Simulation summary

With r2SCAN+D3, we obtain for chalcopyrite MnGeAs2 a lattice constant a of 5.792 Å and a lattice constant c of 10.986 Å. With rVV10, we obtain for RbY(TeO3)2 (Pnma) a lattice constant a of 13.689 Å, a lattice constant b of 6.149 Å and a lattice constant c of 8.558 Å. When it is measured, a = 13.728, b = 6.041, c = 8.632 Å (298 K, diffraction, on the paper's own axes). Calculations on zincblende HgSe with OFR2 yield a lattice constant a of 6.141 Å. As measured, it has a = 6.07 Å (zinc blende, 300 K). With AM05, we obtain for portlandite Ca(OH)2 a lattice constant a of 3.581 Å and a lattice constant c of 4.894 Å. When Ca(OH)2 (P-3m1) is measured, a = 3.593, c = 4.918 Å (hexagonal, powder, phase in biochar gasified at 700 C, XRD Rietveld refinement). Calculations on chalcopyrite AgFeSe2 with revTPSS yield a lattice constant a of 5.897 Å and a lattice constant c of 10.794 Å. With rev-vdW-DF2, we obtain for monoclinic BeAlSiO4(OH) (P2_1/c, monoclinic) a lattice constant a of 4.655 Å, a lattice constant b of 14.388 Å, a lattice constant c of 4.807 Å and a cell angle β of 100.22 degrees. In experiments on it, c = 4.633 Å (euclase, monoclinic, single crystal, 300 K, P21/a setting, single-crystal XRD, on the paper's own axes). Calculations on orthorhombic ScSI (Pmmn, orthorhombic) with hybrid DFT (HSE06) yield a lattice constant a of 3.915 Å, a lattice constant b of 5.076 Å and a lattice constant c of 9.911 Å. With MS2, we obtain for RbH2PO4 (I-42d) a lattice constant a of 7.585 Å and a lattice constant c of 7.257 Å. When RbH2PO4 (I-42d) is measured, a = 7.607, c = 7.299 Å (neutron diffraction). Calculations on Ag5IO6 (R-3c) with BEEF-vdW yield a lattice constant a of 6.059 Å and a lattice constant c of 33.130 Å. When it is measured, a = 5.937, c = 32.147 Å (diffraction). With B3LYP, we obtain for TbMnO3 (Pnma) a lattice constant a of 5.967 Å, a lattice constant b of 7.378 Å and a lattice constant c of 5.342 Å. Measurements on it find a = 5.838 Å (295 K, neutron diffraction, on the paper's own axes). Calculations on monoclinic K2FeGe3Se8 (P2_1, monoclinic) with hybrid DFT (HSE06) yield a lattice constant a of 7.542 Å, a lattice constant b of 13.039 Å, a lattice constant c of 17.831 Å and a cell angle β of 97.71 degrees. With r2SCANh, we obtain for L21 Pd2ZrSn a lattice constant a of 6.579 Å. When Pd2ZrSn (Fm-3m) is measured, a = 6.561 Å (cubic MnCu2Al-type full Heusler, 300 K, powder XRD). Calculations on hexagonal UB2 (P6/mmm, hexagonal) with AM05 yield a lattice constant a of 3.050 Å and a lattice constant c of 3.964 Å. Experiment gives UB2 (P6/mmm) a = 3.14, c = 3.99 Å (hexagonal). With RPBE, we obtain for perovskite HoCoO3 a lattice constant a of 5.539 Å, a lattice constant b of 7.444 Å and a lattice constant c of 5.179 Å. In the lab, it shows a = 5.416, b = 7.375, c = 5.144 Å (diffraction, on the paper's own axes). With rVV10, we obtain for Cd12Ge17B8O58 (P-4) a lattice constant a of 15.182 Å and a lattice constant c of 4.776 Å. When Cd12Ge17B8O58 (P-4) is measured, a = 14.928, c = 4.697 Å (293 K, diffraction). With rVV10, we obtain for hexagonal Ni2Mo3O8 (P6_3mc, hexagonal) a lattice constant a of 5.813 Å and a lattice constant c of 9.975 Å. Measurements on it find a = 5.757, c = 9.88 Å (300 K, powder diffraction). Calculations on SrZrO3 (Pnma) with rev-vdW-DF2 yield a lattice constant a of 5.845 Å, a lattice constant b of 8.212 Å and a lattice constant c of 5.794 Å. In experiments on SrZrO3 (Pnma), a = 4.101 Å (perovskite, on the paper's own axes). Calculations on monoclinic Nb3Se5Cl7 (P2_1/m, monoclinic) with r2SCAN+D4 yield a lattice constant a of 7.737 Å, a lattice constant b of 12.682 Å, a lattice constant c of 8.170 Å and a cell angle β of 107.17 degrees. With r2SCAN+rVV10, we obtain for LiGaS2 (Pna21) a lattice constant a of 6.503 Å, a lattice constant b of 7.829 Å and a lattice constant c of 6.217 Å. As measured, it has a = 6.519, b = 7.872, c = 6.238 Å (diffraction, on the paper's own axes). With optB86b-vdW, we obtain for chalcopyrite CdSiAs2 a lattice constant a of 5.925 Å and a lattice constant c of 10.989 Å. In experiments on it, a = 5.884, c = 10.882 Å (chalcopyrite, 298 K). With DFT (LDA), we obtain for CrB-type YSi (Cmcm, orthorhombic) a lattice constant a of 4.202 Å, a lattice constant b of 10.373 Å and a lattice constant c of 3.778 Å. When it is measured, a = 4.251, b = 10.526, c = 3.826 Å (on the paper's own axes). Calculations on B2 ScRh (Pm-3m) with r2SCAN+rVV10 yield a lattice constant a of 3.199 Å. In the lab, ScRh (Pm-3m) shows a = 3.206 Å (experimental lattice constant quoted from earlier work). With DFT-PBEsol, we obtain for rutile MnF2 (P42/mnm) a lattice constant a of 4.854 Å and a lattice constant c of 3.273 Å. In experiments on it, a = 4.873 Å (rutile). With DFT (r2SCAN), we obtain for orthorhombic GdPt (Pnma, orthorhombic) a lattice constant a of 7.174 Å, a lattice constant b of 4.492 Å and a lattice constant c of 5.612 Å. Experiment gives it a = 7.088, b = 4.499, c = 5.591 Å (polycrystal, diffraction, on the paper's own axes).